vdW-DF-cx predicts that orthorhombic bixbyite manganese sesquioxide has a m_spin(Mn) of 3.23 μB. In experiments on it, the ordered moment is 3.1 μB (for Mn, 2 K, neutron powder diffraction). B3LYP gives AlTa2C MAX phase (No. 194) a C33 of 335 GPa, a C44 of 148 GPa and a C66 of 79.5 GPa. revTPSS gives orthorhombic barium bromide an enthalpy of formation of -2.35 eV/atom. Experiment gives it a formation enthalpy of -757.8 kJ/mol, or -2.618 eV/atom (298.15 K, evaluated thermochemical table). r²SCAN+rVV10 predicts that 1T-ferrous iodide has a m_spin(Fe) of 3.52 μB. In the lab, FeI2 (P-3m1) shows an ordered moment of 3.7 μB (for Fe). revPBE+D3 gives Bi3(TeO6)(BO3) (P63) a computed band gap of 2.71 eV. RPBE gives Lu7CsSe11 (No. 64) a mean atomic volume of 30.3 Å³ per atom. In experiments on Lu7CsSe11 (Cmce), the volume is 28.19 Å³/atom (293 K, diffraction). r²SCAN+D3 gives rock-salt SrO (Fm-3m) a highest zone-centre mode frequency (LO/TO splitting included) of 476 1/cm and a long-wavelength LO phonon frequency ω_LO of 476 1/cm. Experimentally, it has a zone-centre LO phonon of 487 cm⁻¹ (approximate, from high-frequency cut-off, second-order Raman). r²SCAN0 predicts that Ga2BaGe2O8 (No. 14) (remark: of the electrons alone, at long wavelengths) has a real part of the refractive index of 1.63 and a birefringence Δn of 0.0191.